Calculated properties

r2SCAN+D3(BJ) predicts that Au (-2.4% uniaxial deformation along [110]) (remark: doubtful: the k-mesh, or the interpolation on it, may be too coarse) has an elastic strain energy of 0.968 meV atom⁻¹ and a σ$_{uniaxial}$ (tensile > 0) of -2.902 GPa.
SevenNet-0 (machine-learned potential) predicts that intermetallic YAgSn (P6$_3$mc, #186) (+1.2% biaxial strain parallel to (0001)) has an atomic volume of 24.4 Å³ per atom.
HSE06+D3 predicts that Ca$_2$PbI$_6$ (calcium lead iodide) (P$\bar{3}$1m, #162) has a C$_{33}$ of 10.16 GPa, a C$_{44}$ of 2.82 GPa and a Poisson's ratio ν$_H$ in the Hill approximation of 0.267.
r2SCAN gives intermetallic Sc$_3$Ag$_2$In (P4/mmm, #123) an E$_f$ of -0.38 eV atom⁻¹.
LDA predicts that MgMoN$_2$ (magnesium molybdenum nitride) (P6$_3$/mmc, #194) (+1% uniaxial deformation along [11$\bar{2}$0]) has a calculated bandgap of 0.68 eV.
PBEsol predicts that ZrNb$_2$SiC$_4$ (R3m, #160) has an atomic volume of 10.8 Å³ per atom.
r2SCAN predicts that HfZrTi2V2Ru2 (P-4m2) has a total magnetic moment per atom of 0.00 Bohr magnetons per atom.
BEEF-vdW predicts that beta-MnO2 (P42/mnm) has a calculated bandgap of 0.00 eV. As measured, it has a band gap of 0.26 eV (powder).
PET-OMat-S (machine-learned potential) gives intermetallic TaNb$_2$Ni$_2$Al$_7$ (Cm, #8) a Voigt–Reuss–Hill shear modulus of 78.84 GPa, a VRH Young's modulus of 197.8 GPa, a Poisson's ratio ν$_H$ in the Hill approximation of 0.255, a polycrystalline longitudinal sound velocity of 6.259 km/s, a transverse acoustic velocity v$_T$ in polycrystalline form of 3.592 km/s and a θ$_D$^el of 479.1 K.
PBEsol gives Cd$_4$Hf$_3$SnO$_{12}$ (cadmium hafnium tin oxide) (P$\bar{1}$, #2) (+3% uniaxial deformation along [001]) an energy at which optical absorption first reaches 10 per micrometre of 3.529 eV, a reflectance R at λ = 589 nm of 17.20 %, a refractive index at 589 nm of 2.417, a 589 nm extinction coefficient of 0.004, a refractive index at 193 nm of 2.301 and a 193 nm extinction coefficient of 1.452.
HSE06 predicts that Ge$_4$Sn$_2$Te$_3$Se$_3$ (C2/m, #12) has a calculated bandgap of 0.45 eV.
LDA gives ScOI (C2/m, #12) a directionally averaged hole effective mass (harmonic mean) of 0.708 m₀.
B1WC predicts that In$_6$AlAs$_2$P$_5$ (Cm, #8) has a calculated smallest direct gap of 1.346 eV.
EAM (force field) predicts that intermetallic Fe$_4$Ni$_3$ (I4/mmm, #139) (-2.4% uniaxial deformation along [001]) (remark: doubtful: it relaxed to a cell whose proportions differ from the given one's by over 8%) has an elastic strain energy of 1.134 meV atom⁻¹ and a σ$_{uniaxial}$ (tensile > 0) of -1.257 GPa.
r2SCAN+SOC gives TiMnPtAl (F-43m) a directionally averaged hole effective mass (harmonic mean) of 0.569 m₀.
PBEsol gives Sr$_3$Cr$_2$O$_8$ (strontium chromium oxide) (R$\bar{3}$m, #166) (remark: doubtful: the average over energy may be far from the value at the Fermi level itself, and can even change the other way) an electronic DOS in a window of about ±0.4 eV centered on the Fermi energy of 0.382 states/eV per atom.
HSE06 predicts that NaScTe$_2$ (sodium scandium telluride) (P6$_3$/mmc, #194) has a calculated bandgap of 1.30 eV. As measured, NaScTe2 (R-3m) has a band gap of 1.2 eV (powder, optical absorption).
PBEsol predicts that m-ZrO$_2$ ([100]–[010] shear strain: +6.75%) has an elastic strain energy of 21.61 meV atom⁻¹ and a shear stress σ$_s$ of 8.701 GPa.
PBEsol gives Ba$_2$CaRuSe$_6$ (barium calcium ruthenium selenide) (I4/m, #87) a total magnetic moment per atom of 0.02 Bohr magnetons per atom.
r2SCAN-L gives Ni2In-type SrF$_2$ a median ħω of optical transitions of 13.43 eV.
SevenNet-l3i5 (machine-learned potential) gives Ba7Bi3O2 (I4/mmm) an incompressibility of 23 GPa.
BLYP gives La$_2$PdCdSb$_2$O$_2$ (P$\bar{4}$m2, #115) (remark: doubtful: it includes the strain energy of another functional's geometry) an E$_f$ of -1.84 eV atom⁻¹.
B1WC gives C8H6Se2 (P21/c) (at 3 GPa) a calculated bandgap of 3.12 eV.
PET-OMAD-S+D3(BJ) (machine-learned potential) gives C$_5$H$_5$ClIN (P2$_1$/m, #11) an atomic volume of 13.1 Å³ per atom. Experimentally, C5H5ClIN (P21/m) has a volume of 14.63 Å³/atom (295 K, diffraction).